Within PBEsol+SOC, Cr2V4N3 (#5) is found to have a DOS near E_F (about ±0.2 eV) of 0.845 states/eV per atom.
Within DFT (r2SCAN), ilmenite-type MgSiO3 (+1.5% uniaxial strain along [1-100], other dimensions held) (remark: without LO-TO splitting) is found to have a highest phonon wavenumber at q = 0 (without LO–TO splitting) of 789 cm⁻¹. As measured, unstrained MgSiO3 (R-3) has a highest zone-centre phonon of 802 cm⁻¹ (powder, 293 K, Raman spectroscopy).
Within DFT (r2SCAN), Ag2Si (Immm) is found to have a cell volume per atom of 16.6 Å3/atom.
Within DFT (PBEsol), BaCu2Al3 (P6/mmm) is found to have a cell volume per atom of 18.7 Å3/atom.
Within hybrid DFT (HSE06), NbTi3B4 (#8) is found to have a ΔE_f of -0.94 eV atom⁻¹.
Within DFT (PBEsol), IrLaH6 (#166) (+2.4% biaxial strain in the (11-20) plane) is found to have a lowest optical-branch frequency at the BZ center (negative for an imaginary mode) of 62.55 cm⁻¹, a mean high-frequency relative permittivity of 7.180 and a n_avg (long-wavelength limit, mean over directions) of 2.680.
Within hybrid DFT (HSE06), ordered Si0.125Ge0.875 (#115) (-2% uniaxial strain along [110]) is found to have an average strain perpendicular to the loading direction of 0.543 %.
TiSn2O4 (#164) was studied in DFT (LDA), where its ΔE_f equals -1.94 eV atom⁻¹.
Within DFT (r2SCAN), W3Ru (Immm) (on the lattice of V3Ru) is found to have a lowest optical-branch frequency at the BZ center (negative for an imaginary mode) of 126.7 cm⁻¹.
AlPS4 (#82) (+1.5% biaxial strain in the (001) plane) was studied in DFT (r2SCAN) (remark: without LO-TO splitting), where its highest phonon wavenumber at q = 0 (without LO–TO splitting) equals 545 cm⁻¹.
Within DFT (r2SCAN), AlPOTeSe2 (#1) is found to have a unit-cell edge length a of 5.479 Å, a unit-cell edge length b of 5.879 Å, a unit cell dimension c of 6.220 Å, a crystal density of 3.809 g/cm3 and a mean nearest-neighbour distance of 1.964 Å.
TiCaTeO6 (#149) was studied in DFT (r2SCAN), where its lowest optical-branch frequency at the BZ center (negative for an imaginary mode) equals 113.8 cm⁻¹, its mean high-frequency relative permittivity equals 3.913, its n_avg (long-wavelength limit, mean over directions) equals 1.978 and its n_e − n_o equals -0.330.
Within DFT (r2SCAN), stannite Cu2HgSiTe4 (I-42m) (+1% biaxial strain in the (110) plane) is found to have a cell volume per atom of 28.4 Å3/atom.
Within DFT (PBEsol), ordered Mg0.25Zn0.75O (#166) (at 8 GPa) is found to have a lowest optical-branch frequency at the BZ center (negative for an imaginary mode) of 107.8 cm⁻¹, an average κ_L at room temperature of 9.010 W/m-K, a κ_ph(300 K) perpendicular to the c axis of 9.775 W/m-K, a lattice thermal conductivity in the c direction at room temperature of 7.479 W/m-K and a mean phonon thermal conductivity κ_ph at room temperature, excluding phonon-isotope scattering of 9.197 W/m-K.
Within DFT (PBEsol), SnBa2S4 (#11) is found to have a ΔE_f of -1.48 eV atom⁻¹.
Within DFT (r2SCAN), Au2Pt (#12) (-1.2% uniaxial strain along [100]) is found to have a cell volume per atom of 16.7 Å3/atom.
CaCd2ZnS4 (R3m) was studied in DFT (PBEsol), where its cell volume per atom equals 24.5 Å3/atom.
KHS (#63) was studied in hybrid DFT (HSE06), where its calculated smallest direct gap equals 4.279 eV.
Within DFT (r2SCAN), LiCaCoH6 (F-43m) (-1% biaxial strain in the (110) plane) is found to have a crystal density of 2.449 g/cm3, a mean nearest-neighbour distance of 1.709 Å, a minimum first-shell coordination distance d_min of Ca of 2.369 Å, a longest Ca–X distance (X = first-shell neighbor) of 2.408 Å and an out-of-plane strain normal to (110) of 0.748 %.
Ta2Sr2O7 (#12) was studied in DFT (PBEsol), where its cell volume per atom equals 17.6 Å3/atom. When Ta2Sr2O7 (Cmc21) is measured, the volume is 13.84 Å³/atom (diffraction).
GaCd2AgSe4 (#121) was studied in DFT (PBEsol), where its C13 equals 49.17 GPa, its C33 equals 67.27 GPa, its C44 equals 23.23 GPa, its Poisson's ratio (Hill) equals 0.363, its longitudinal wave speed c_L in a polycrystal equals 3.717 km s⁻¹ and its S-wave velocity of the polycrystalline material equals 1.722 km s⁻¹.
Within MS1, PdTe2 (#164) (-2% uniaxial strain along [11-20]) is found to have a DOS near E_F (about ±0.2 eV) of 0.465 states/eV per atom, an average band velocity magnitude at E_F of 6.824 10⁵ m/s, an E_strain of 2.722 meV per atom and a σ_uniaxial (tensile > 0) of -1.715 GPa.
Within vdW-DF-C09, AuKSe (#63) (remark: doubtful: it relaxed to a cell whose proportions differ from the given one's by over 8%) is found to have a cell volume per atom of 26.9 Å3/atom. Experimentally, it has a volume of 29.27 Å³/atom (diffraction).
chalcopyrite ZnGeAs2 (+3.6% biaxial strain in the (110) plane, other dimensions held) was studied in DFT (r2SCAN) (remark: without LO-TO splitting), where its highest phonon wavenumber at q = 0 (without LO–TO splitting) equals 254 cm⁻¹. Measurements on unstrained ZnGeAs2 (I-42d) find a highest zone-centre phonon of 276 cm⁻¹ (room-temperature micro-Raman).
PtTiSe4 (#164) was studied in r2SCAN+D3(BJ), where its DOS near E_F (about ±0.2 eV) equals 0.226 states/eV per atom.
BaTeF6 (#12) was studied in rev-vdW-DF2 (remark: doubtful), where its m_h* (harmonic average over directions) equals 1.063 m_0.
Within DFT (PBEsol), NiTiZr2 (#123) is found to have a ΔE_f of -0.19 eV atom⁻¹.
Within hybrid DFT (HSE06), W2B3 (Imm2) is found to have a lowest optical-branch frequency at the BZ center (negative for an imaginary mode) of 149.2 cm⁻¹.
Within DFT (PBEsol), Bi4Y4GdLa3 (#12) is found to have a net magnetization of 0.61 Bohr magnetons per atom.
Within DFT (PBEsol), MgMo2Se4 (Fd-3m) (remark: not the ground state) is found to have a lowest optical-branch frequency at the BZ center (negative for an imaginary mode) of 55.67 cm⁻¹.
SnZr2Ba3O9 (#164) was studied in hybrid DFT (HSE06), where its calculated VBM–CBM gap equals 5.49 eV.
Within hybrid DFT (HSE06), CuBaO2 (#65) is found to have a calculated VBM–CBM gap of 0.00 eV.